When a single Zn adatom on free-standing monolayer h-BN with an H-terminated six-atom ring vacancy (6 rim atoms, one H each) (at the transition state for crossing the sheet) is calculated with r²SCAN+rVV10, the d$_{⊥}$ from the sheet mid-plane is 0.26 Å, the Bader charge on the Zn atom is 0.13 e, the m$_{Hirshfeld}$(Zn) is 0.00 μ_B, the total magnetic moment is 0 μ_B, the r$_{min}$(Zn–H) is 2.09 Å and the energy required to deform the sheet is 0.67 eV. We ran RPBE//rev-vdW-DF2 on NH-covered Al-terminated Al$_{3}$Ta(110) (slab cell with a surface area of 1.4 nm²) (remark: not checked against measurements; lies above a mixture of thinner and denser layers in rev-vdW-DF2) and found that its adlayer formation energy per adsorbate at 6.5/nm², with gaseous NH$_{3}$ and H$_{2}$ as reference states is -0.17 eV. When a Ga atom (bonded to 4 O; 2.63 Å from the defect) at an O vacancy holding one H (charge -1; as H on metal; the missing O was bonded to 1 In and 3 Ga; nearest metals Ga at 1.8 Å, Ga at 2.2 Å, In at 2.2 Å, Ga at 2.4 Å and Ga at 3.0 Å) in amorphous InGaZnO_x (In/Ga/Zn molar ratio 1/3/2) is calculated with r2SCAN (remark: not checked against measurements; a learned potential made the glass; metals trap two of the electrons, and in HSE06 such forms are almost never as stable as charge +1; includes a lasting rearrangement of the glass; without the cell's charged background, about 0.2 eV higher per unit of positive charge; with the core hole its sign may differ), the initial-state contribution to the Ga 1s binding energy shift from the average over Ga atoms in the defect-free film is 0.36 eV and the initial-state gallium 1s core-electron binding energy minus that of the same atom without the defect is 0.04 eV. When the reaction MoCl5 → MoCl4* + Cl* on pristine amorphous Al$_{2}$O$_{3}$ (in-plane cell area 1.11 nm²) is calculated with HSE06-D3(BJ)//r²SCAN+rVV10 (remark: not checked against measurements; one patch of a glass that a learned potential made), the ΔE$_{rxn}$ (separated reactants → adsorbed products) is -3.33 eV. We ran LAK + Landauer transport on P substituting for Sc at the Σ11 (113)[1-10] symmetric tilt grain boundary in L12 Al3Sc (0.9 solute atoms per nm²) (remark: the same calculation in r2SCAN missed its lab check on pure metals' clean boundaries; may not be converged) and found that its segregation-induced change in GB specific resistance is -0.24 fΩ m², its specific resistance is 1.54 fΩ m², its R̄ is 46.7 % and its Landauer–Büttiker conductance per unit area is 0.3041 ×10¹⁵ S/m². We ran HSE06 on r²SCAN geometries on a Ga atom (neighbours O at 1.87, 1.88, 1.90, 2.01 and 2.21 Å; nearest metal Ga at 3.08 Å; 4.47 Å from the defect) at an O vacancy (charge +1; the missing O was bonded to 1 In and 2 Ga; nearest metals Ga at 1.8 Å, Ga at 2.0 Å, In at 3.1 Å, Ga at 3.2 Å and Zn at 3.3 Å) in amorphous InGaZnO_x (In/Ga/Zn molar ratio 1/4/1) (remark: not checked against measurements; a learned potential made the glass; this method's Ga and In couplings were 30 to 70% too small in two measured radicals; the isotropic part lacks core polarization; this form is never the stable one in HSE06) and found that its ⁶⁹Ga isotropic HFC constant is 75.0 MHz, its ⁶⁹Ga hyperfine tensor principal component with the smallest absolute value is 73.0 MHz, its principal value of A(⁶⁹Ga) with the second-largest magnitude is 73.6 MHz and its ⁶⁹Ga HFC tensor principal value of greatest magnitude is 78.6 MHz. When Ag diffusing by the vacancy mechanism in zirconium(III) nitride [#225] (substitutional on the N site, paired with V_N) is calculated with r2SCAN (remark: not checked against measurements; activation energies built on it missed their lab check), the migration energy for three-dimensional diffusion is 3.25 eV and the maximum saddle-point energy of the dopant-moving jumps, with the lowest dopant–vacancy pair as zero is 2.52 eV. When 0.463 at.% Si-substituted Ge (Fd-3m, impurity density 2.0×10²⁰ cm⁻³) (periodic neutral impurities, r2SCAN lattice of the undoped host, spin-orbit coupling neglected, conduction band minimum taken at the L point) is calculated with r2SCAN (remark: not checked against measurements), the VBM energy of the doped crystal relative to the pristine VBM, after alignment at the host cores is -0.003 eV, the retained spectral weight at the valence band maximum (VBM) is 100 %, the projection of the VBM state onto Si is 0.3 %, the dopant-induced CB edge shift (host-core reference) is 0.001 eV, the remaining spectral weight at the bottom of the conduction band is 100 % and the Si-projected weight of the conduction-band edge is 0.4 %. We ran r2SCAN on an In atom (bonded to 5 O; 3.47 Å from the defect) at interstitial H (charge -1; as H on metal; nearest metals Ga at 1.6 Å, Ga at 2.1 Å, Zn at 3.3 Å, In at 3.3 Å and Ga at 3.3 Å) in amorphous InGaZnO$_{4}$ (remark: such values missed their lab check, which had only other elements; a learned potential made the glass; usually not the lowest form at this charge; the sign means little, as η is near 1) and found that its indium-115 quadrupolar coupling C_Q is -197 MHz and its EFG asymmetry parameter η is 0.95. We ran r²SCAN+rVV10 on Y-doped polar orthorhombic Hf$_{0.5}$Zr$_{0.5}$O$_{2}$ (Pca2₁) with Y on 6.25% of cation sites and charge-compensating vacancies on 1.56% of O sites (-3% biaxially strained (111) film, disorder represented by a single Hf$_{15}$Zr$_{15}$Y$_{2}$O$_{63}$ SQS, concerted polarization flip via Pbcm as the oxygens pass between cations from one side of their plane to the other) and found that its average displacement of the anions with respect to the cations is 0.675 Å and its Z* of an anion averaged over its travel is -2.02 e. We ran PBE0-D3(BJ)//ωB97X-D3(BJ) on the gas-phase abstraction HfF4 + H → HfF3 + HF (remark: the same calculation in ωB97M-V missed its lab check on transition metals' reaction enthalpies; strong spin-orbit coupling is left out) and found that its molar reaction enthalpy Δ$_{r}$H at T = 298 K is 93.9 kJ/mol. When the band of the scissor of SiH2 bonded to C and Si (one mode per cell) at the reacting site after the step SiH3CH3(g) → SiH2CH3* + H* (at the two atoms of one dimer (bare Si and bare Si)) on clean Si(001)-2×1 (2.4 nm² cell) is calculated with r²SCAN+rVV10 (remark: not checked against measurements; this method's intensities are noisy on Si and Ge, and weak ones by twofold or more; the product may have lower forms), the IR intensity per cell with the field normal to the surface is 0.2 km/mol. We ran harmonic transition-state theory on RPBE//rev-vdW-DF2 on the process *cyclo-C5H5 → *CHCHCHCHCH on the Ru(0001) facet and found that its log10 of the rate constant of the forward reaction in s⁻¹ at 200 °C is 3.0, its log10 of the rate constant of the forward reaction in s⁻¹ at 300 °C is 4.6, its log10 of the rate constant of the forward reaction in s⁻¹ at 400 °C is 5.8 and its common logarithm of the rate constant of the back reaction in s⁻¹ at 300 °C is 4.8. We ran PBE0-D3(BJ) on the gas-phase reaction SnCl2(NH2)2 → SnCl(NH2)2 + Cl and found that its bond dissociation enthalpy at 298 K is 362.5 kJ/mol and its reaction entropy at 298 K and 1 bar is 145 J/(mol K). When an adatom of Hf on free-standing monolayer 1T-SnS2 is calculated with HSE06 (remark: the same atoms are lower as another defect; such sites, shapes and spins missed their lab check), the height of the Hf atom above the outermost atomic plane (q = +1) is 0.67 Å, the atomic charge of Hf by Bader partitioning, total charge +1 is 1.93 e, the total spin moment, charge state 0 is 0.0 μ_B, the shortest Hf–S interatomic distance at charge 0 is 2.36 Å, the height of the Hf atom above the outermost atomic plane (q = 0) is 0.63 Å and the atomic charge of Hf by Bader partitioning, total charge 0 is 1.91 e. We ran PBEsol ΔSCF on r²SCAN+rVV10 geometries on a C atom (in C3H9Si; bonded to 3 H and Si, and to La of the surface) of the adsorbed product of the step SiMe3(NMe2) → SiMe3* + NMe2* on bare hexagonal La2O3(0001) (coverage 0.83 per nm²) (remark: its lab check passed, but had no case like this; the product may have lower forms; a little less sure, as it converged slowly) and found that its carbon 1s ionisation energy referred to the adsorbate-free surface's vacuum level after calibration against a single measured line is 288.87 eV. When substitutional Si on the Ti site in the Ti$_{3}$AlC(001)/m-HfO$_{2}$(001)/Ti$_{3}$AlC(001) metal–insulator–metal stack (in the terminating plane of the electrode at interface 1, site with 4 Al, 1 C and 1 O bonded neighbors, sheet density 7.5×10¹³ cm⁻²) is calculated with PBEsol (remark: one site in one model; includes another atom's leaving its site; not checked against measurements), the defect formation energy (DFE) at the electrode E$_{F}$ for Si and Ti(hcp) reservoirs is 1.36 eV. When Au$_{2}$Nb [#191] is calculated with RPBE (remark: the lattice has imaginary phonons at 295 K in one or more functionals), the a is 4.7214 Å and the c-axis lattice parameter is 2.7819 Å. Experiment gives Au2Nb (P6/mmm) a = 4.61, c = 2.72 Å (diffraction). When dissociative electron ionisation of an isolated SnCl$_{3}$(OAc) molecule into SnCl$_{2}$(OAc)⁺, atomic chlorine and 2 outgoing electrons is calculated with ωB97M-V//ωB97X-D3(BJ) (remark: not checked against measurements), the thermodynamic threshold (T = 0 K) is 11.13 eV. When the gas-phase reaction Ge(vinyl)Cl3 → GeHCl3 + C2H2 is calculated with PBE0-D3(BJ), the magnitude of the imaginary frequency at the transition state is 910 1/cm, the R$_{TS}$(C-H) for bond breaking is 1.601 Å, the R$_{TS}$(Ge-C) for bond breaking is 2.161 Å and the Ge-H distance of the forming bond at the TS is 1.624 Å. When the gas-phase silylation Rh(CH2CHCH2)3 + SiHCl3 → Rh(CH2CHCH2)2(SiCl3) + CH3CHCH2 is calculated with transition-state theory with Eckart tunneling on ωB97M-V//ωB97X-D3(BJ) (remark: not checked against measurements), the decadic logarithm of the reaction rate constant in cm³ per molecule per second at 100 °C in the high-pressure limit is -19.1, the decadic logarithm of the reaction rate constant in cm³ per molecule per second at 200 °C in the high-pressure limit is -18.3, the decadic logarithm of the reaction rate constant in cm³ per molecule per second at 300 °C in the high-pressure limit is -17.7 and the decadic logarithm of the reaction rate constant in cm³ per molecule per second at 400 °C in the high-pressure limit is -17.4. We ran HSE06 ΔSCF on r²SCAN+rVV10 geometries on a Ga atom (bonded to 3 C) of gaseous triisopropylgallium (Ga(iPr)3) (free gas-phase molecule) (remark: its lab check passed, but lacked some of these elements; its calibration, in a metal, may not carry over) and found that its Ga 2p3/2 core-electron binding energy (CEBE) relative to vacuum after calibration to a single measured line is 1122.53 eV. We ran ωB97M-V/C-PCM//B3LYP-D4 on aqueous-phase HCl attack cleaving the Ti–N linkage of the Ti(OH)$_{3}$-NH$_{2}$ cluster representing an oxidized titanium nitride surface (3 additional explicit water molecules, 1 M preassociated etchant, incoming ligand binds to the metal first) (remark: this method missed its lab check; a lower path may exist; the metal has fewer neighbors than in many solids, so may react far more easily than its film; the metal may hold too few waters; ωB97M-V's barriers on metals are below measured ones) and found that its largest free energy barrier at 25 °C measured from the reactants or any preceding minimum is 113.2 kJ/mol and its log10(k$_{Eyring}$/s⁻¹) per bond at 25 °C with 1 mol/L pre-associated etchant is -7.0. We ran r²SCAN+rVV10 on tetragonal (P42/nmc) Hf$_{0.5}$Zr$_{0.5}$O$_{2}$:Mg with Mg at a cation-site fraction of 3.12% and compensating V_O at an O-site fraction of 1.56% (no applied stress, one SQS realization with cell contents Zr$_{16}$Hf$_{15}$MgO$_{63}$) and found that its volume per cation is 33.17 Å3.